tetragonal lanthanum iridium boride LaIr4B4 [P4_2/nmc], no spin / DFT-r2SCAN / mean atomic volume: 12.4 Å3/atom [observed: LaIr4B4 (P42/n): volume 12.99 Å³/atom (diffraction)]
RbAlP2O6F2 [P-3m1] / DFT-r2SCAN / mean atomic volume: 14.2 Å3/atom
B2 BaTe / r2SCAN+rVV10 / mean atomic volume: 37.3 Å3/atom [observed: BaTe (Fm-3m): volume 42.62 Å³/atom (diffraction)]
trigonal cesium lithium fluoride Cs2Li3F5 [P321] / DFT-r2SCAN / mean atomic volume: 19.1 Å3/atom
ErHS [P4/nmm] / DFT-r2SCAN / mean atomic volume: 14.8 Å3/atom
monoclinic calcium beryllium zinc arsenide CaBeZnAs2 [P2/m] / r2SCAN+rVV10 / mean atomic volume: 19.1 Å3/atom
cubic yttrium copper antimonide YCuSb [F-43m] / DFT-r2SCAN / mean atomic volume: 22.2 Å3/atom
rhombohedral NaB2AsO6 [R-3] / DFT-r2SCAN / mean atomic volume: 9.7 Å3/atom